{"formula": "Hf2Pt12AlGa", "sg": "I4/mmm", "xc": "r2SCAN", "E_f [eV per atom]": -0.89}
{"formula": "Cd2 Mg3 O7 Zn2", "sg": "Cm, no. 8", "case": "neutral point defect V(Zn) (site 1 of 2), 42-site supercell, all Δμ = 0 relative to the elemental phases", "xc": "PBEsol", "E_form [eV]": 5.98}
{"formula": "Al3 As2 In2 P3 (010)", "sg": "Imm2, no. 44", "case": "d_slab = 8.1 Å", "xc": "HSE06", "ionisation energy [eV]": 5.57}
{"formula": "SnPt3SSe7", "sg": "P3m1", "case": "neutral Se vacancy (site 4 of 7), 36-atom cell", "xc": "MS1", "DOS within ~0.4 eV of EF [states/eV per atom]": 0.187}
{"formula": "Bi1 Lu1 O2 (112̄0)", "sg": "R3̄m, no. 166", "case": "d_slab = 5.1 Å", "xc": "HSE06", "ionisation energy [eV]": 3.18}
{"formula": "Ca1 Ni3 Sr1", "sg": "P3m1, no. 156", "xc": "r2SCAN", "average volume per atom [Å³ per atom]": 23.6}
{"formula": "Bi3 S3 Se1", "sg": "P2₁/m, no. 11", "xc": "r2SCAN", "remark": "without LO-TO splitting", "top zone-centre optical mode [cm^-1]": 274}
{"formula": "IrCo10Ni3", "sg": "P3m1", "xc": "SevenNet-0 (machine-learned potential)", "arithmetic mean of the Voigt and Reuss shear moduli [GPa]": 69.43, "isotropic Young's modulus in the Voigt–Reuss–Hill (VRH) scheme [GPa]": 182.8, "elastic modulus C11 [GPa]": 267.4, "elastic modulus C12 [GPa]": 152.6, "elastic modulus C13 [GPa]": 87.90, "elastic modulus C33 [GPa]": 300.2}
{"formula": "Mo1 Ru1 V1", "sg": "P4/nmm, no. 129", "xc": "SOGGA", "DOS within ~0.2 eV of EF [states/eV per atom]": 0.731}
{"formula": "Mg1 O1 (112̄0)", "sg": "P6₃mc, no. 186", "case": "d_slab = 8.1 Å", "xc": "HSE03", "theoretical Eg^dir [eV]": 4.207, "experiment": "bulk Mg1 O1 (magnesia, Fm-3m): band gap 7.8 eV"}
{"formula": "Pb1 S1", "sg": "P6₃/mmc, no. 194", "case": "point defect Sn(Pb), 1 of 18 replaced", "xc": "MACE-MPA-0 (machine-learned potential)", "energy of substitution [eV]": 0.28}
{"formula": "Co3 Ga4 Mn1 (110)", "sg": "P4/mmm, no. 123", "case": "d_slab = 5.9 Å", "xc": "HSE06", "remark": "doubtful", "spin polarization near the Fermi level [%]": 0.96}
{"formula": "Ge1 Pt1 Zr1", "sg": "Pnma, no. 62", "xc": "r2SCAN", "crystal density [g/cm³]": 11.60, "mean NN distance [Å]": 2.617, "lattice parameter along the a axis [Å]": 6.695, "lattice constant b [Å]": 3.988, "c-axis lattice parameter [Å]": 7.698, "average distance d_avg from Ge to the 9 nearest atoms [Å]": 2.713, "experiment": "a = 6.658, b = 3.975, c = 7.665 Å (295 K, diffraction, on the paper's own axes)"}
{"formula": "pyrite-type GeN₂", "sg": "Pa3̄, no. 205", "case": "point defect Ag(Ge), 1 of 16 replaced", "xc": "AM05", "M_tot per cell [Bohr magnetons]": 1, "highest spin moment of any atom [Bohr magnetons]": 0.277}
{"formula": "Ca1 Ir2 Ti2", "sg": "I4/mmm, no. 139", "case": "neutral point defect Irᵢ, 25-atom supercell", "xc": "HSE06", "DOS within ~0.4 eV of EF [states/eV per atom]": 0.462}
{"formula": "Ga1 In1 Mg6 Zn1", "sg": "P6̄2c, no. 190", "xc": "SevenNet-0 (machine-learned potential)", "E_f [eV per atom]": -0.09}